1. B1 zinc monoxide: DFT-PBEsol bulk modulus 184 GPa; vs measured: bulk modulus = 202.5 GPa (powder, 300 K, high-pressure X-ray diffraction)
2. GaAl7P4As4 (Pmm2, No. 25), neutral P vacancy (next to 3 Al and 1 Ga), 32-atom cell: rSCAN (remark: doubtful) net spin moment of the cell 0.969 μB
3. MgPbSeTe (R3m, No. 160), neutral native Mg interstitial, 28-atom cell: DFT-r2SCAN largest shift of a host atom 0.515 Å
4. W4S7Te (Cm, No. 8), atomically thin sheet, 1 layer: WC (remark: doubtful) ionization energy 5.78 eV
5. MgS (magnesium monosulfide) (F-43m, No. 216): DFT-PBE lattice constant a 5.692 Å, density 2.030 g/cm³, mean distance to the nearest neighbour 2.465 Å, mean distance from Mg to its 4 nearest neighbours 2.465 Å; vs measured: a = 5.62 Å (zincblende); MgS (cubic, Fm-3m): density = 2.68 g/cm³ (298 K)
6. Li8SiGeO8 (Amm2, No. 38): SevenNet-0+D3(BJ) (machine-learned potential) formation energy -2.30 eV/atom
7. SnGeSe2 (R3m): SevenNet-l3i5 (machine-learned potential) volume 26.0 Å³/atom
8. Sn3PbSe4 (Pm-3m): PET-MAD-S 1.6 (machine-learned potential) shear modulus (Hill average) 24.58 GPa, Young's modulus (Hill average) 63.22 GPa, energy of mixing from PbSe and SnSe in the Fm-3m structure 3.676 meV/atom, Poisson's ratio (Hill average) 0.286, longitudinal speed of sound in a polycrystal 3.545 km/s, transverse speed of sound in a polycrystal 1.942 km/s
9. Nb2MoSi6 (niobium molybdenum silicide) (C222, No. 21), neutral Nb vacancy, 36-atom cell, from the pure elements: PET-MAD-S 1.6 (machine-learned potential) formation energy 3.88 eV
10. CrTiZrN3 (chromium titanium zirconium nitride) (P3m1, No. 156), neutral Ti antisite on the Zr site, 24-atom cell, from the pure elements: PET-OMat-S (machine-learned potential) formation energy 0.01 eV
11. fluorite-type nickel disilicide, Fe substitutional on Ni, 1 in 16: DFT (LDA) (remark: doubtful) density of states within about 0.4 eV of the Fermi level 0.294 states/eV per atom
12. SiO2 (silicon(IV) oxide) (Pna21, No. 33), (010) slab, 10.7 Å film: DFT-PBE electron affinity 4.42 eV; vs measured: SiO2 (phase not stated): electron affinity = 0.9 eV
13. Zn5CdS4TeSe (Cm, No. 8): DFT-PBEsol density 4.902 g/cm³, mean distance to the nearest neighbour 2.370 Å, lattice constant a 13.15 Å, lattice constant b 3.943 Å, lattice constant c 11.16 Å, β of the conventional cell 115.1 °
14. WSTe, neutral S vacancy in a sheet, 36-atom cell: HSE06@PBE (remark: doubtful) ionization energy 4.36 eV
15. In4P3N (P-43m, No. 215): PBE+D3(BJ) (remark: doubtful) density of states within about 0.4 eV of the Fermi level 0.058 states/eV per atom
16. MgZnSn2O6 (R3), Sb substituting for Sn (site 2 of 2), 1 in 8: DFT-PBEsol (remark: doubtful: it includes the strain energy of another functional's geometry) substitution energy 1.83 eV
17. tetragonal tungsten silicide(110) slab, 11.3 Å film: r2SCAN+SOC work function 4.26 eV; vs measured: WSi2 (I4/mmm): work function = 4.7 eV (approximate mid-value of reported values)
18. Ni-Al compound Ni3Al4 (C2/m, No. 12), (001) slab, 9.0 Å film: DFT-PBEsol mean distance to the nearest neighbour 2.377 Å, distance between the film's outermost nuclei 7.415 Å, shortest distance between two atoms 2.340 Å
19. β-molybdenum digermanide(001) slab (I4/mmm, No. 139), 12.3 Å film: DFT-PBE density of states within about 0.2 eV of the Fermi level 0.624 states/eV per atom
20. TaWSi4 (tantalum tungsten silicide) (Cmmm, No. 65), (010) slab, 11.9 Å film: DFT-PBEsol surface energy 2.49 J/m2
21. Ta3Ga2 (P4/mbm), (100) surface, 10.3 Å film: DFT-PBE work function 4.37 eV
22. InAlP2 (indium aluminum phosphide) (P3m1, No. 156), (11-20) slab, 18.0 Å film: DFT-r2SCAN electron affinity 3.82 eV
23. SnGe2N4 (Pm, No. 6): PET-MAD-S 1.6 (machine-learned potential) formation energy 0.02 eV/atom
24. BaAg2SnSe4 (barium silver tin selenide) (I222, No. 23), (001) slab, 8.6 Å film: HSE06@PBE electron affinity 3.96 eV